DFT results

Q: What does HSE06 give for Mn₆Zn₂CN [P4/mmm, #123]?
A: The net moment is 2.02 μB/atom.

Q: What does PBEsol give for Mn₂SbAs [P6̄m2, #187] (SL with (m, n) = (3, 3))?
A: The net moment is 1.31 μB/atom.

Q: What does PBEsol give for MnPtTeSe [Pmma, #51] (SL with (m, n) = (1, 1)) (remark: not the ground state)?
A: The net moment is 0.82 μB/atom.

Task: estimate the PBE result for FeCoPt2Pd2Ni2 [Pmmm] (2 + 2 superlattice).
Answer: net moment 1.04 μB/atom

Q: What does PBEsol give for MnFeNi [I4mm, #107] (remark: doubtful)?
A: The net moment is 0.18 μB/atom.

Q: What does PBE give for Co3Ir [P63/mmc]?
A: The net moment is 1.24 μB/atom.

Task: estimate the PBE result for FeMoCo₃Pt₃ [Pmm2, #25] (SL with (m, n) = (2, 2)).
Answer: net moment 0.86 μB/atom

Task: estimate the HSE06+D3(BJ) result for LaCeBr₆ [P6̄, #174].
Answer: net moment 0.12 μB/atom

Q: What does PBEsol give for CoPd [P6̄m2, #187]?
A: The net moment is 1.13 μB/atom.
In the lab, CoPd (phase not stated) shows a saturation moment per atom of 1.16 μB.

Q: What does PBEsol give for FeCo2Ni [P4/mmm]?
A: The net moment is 1.58 μB/atom.

Q: What does revPBE give for Ni2MnIn [Fm-3m]?
A: The net moment is 1.04 μB/atom.
Experimentally, it has a saturation moment per atom of 1.1 μB (powder, ground-state spontaneous magnetisation).

Q: What does PBEsol give for Fe₂Pt₄CuNi [Pmma, #51] (SL with (m, n) = (2, 2))?
A: The net moment is 1.10 μB/atom.

Q: What does WC give for bcc Fe?
A: The net moment is 2.07 μB/atom.
Measurements on it find a saturation moment per atom of 2.2 μB (bulk).

Q: What does PBE give for Ba₂TiRuO₆ [P4/mmm, #123] (remark: doubtful: the k-mesh, or the interpolation on it, may be too coarse)?
A: The net moment is 0.10 μB/atom.

Q: What does PBE give for Co₃SiGe [P6̄m2, #187] (SL with (m, n) = (1, 1))?
A: The net moment is 0.36 μB/atom.

Task: estimate the rSCAN result for L21 VCo₂Sn.
Answer: net moment 0.75 μB/atom
In the lab, it shows a saturation moment per atom of 0.302 μB (L2_1 Heusler).